DFT results

sphalerite ZnSe | DFT (PBEsol) | volume per atom 22 Å³ per atom; vs experiment: volume = 22.55 Å³/atom (diffraction)
MoW2S6 in #8, free-standing 2D crystal, 2-layer | DFT (PBE) | calculated energy gap 1.2 eV
TiSiC2 in #156, indium-on-titanium substitution (In_Ti) (site 2 of 3), 1 out of 9 | DFT (PBEsol) | lattice constant a 3.176 Å | length of lattice vector c 16.09 Å | average distance from the dopant site to its 4 nearest neighbors 2.189 Å | change in cell volume per atom 1.345 %
SrBiS2F, neutral sulfur vacancy (V_S) (5-fold site) in a sheet, pure-element reservoirs, 20-atom supercell | r2SCAN meta-GGA (remark: doubtful) | formation enthalpy 2.1 eV
Hf2AgCd in #99, neutral native cadmium interstitial (Cd_i), 32-atom supercell at -1.5% (001) epitaxial strain | DFT (PBE) | maximum atomic displacement in the host lattice 1.222 Å
Hg3Zn2SeTe4 in #8, neutral copper at an interstitial site (Cu_i), pure-element reservoirs, 30-atom supercell | DFT (PBE) (remark: doubtful: it includes the strain energy of another functional's geometry) | formation enthalpy 1.4 eV
fluorite-type PtAl2 in #225, neutral platinum vacancy (V_Pt), simulation box of 48 atoms | DFT-LDA (remark: doubtful) | mean density of states in a window of roughly ±0.4 eV centred on E_F 0.376 states/eV per atom
Ba4HfTiZr2O12 in #139 | r2SCAN meta-GGA | heat of formation -3.6 eV/atom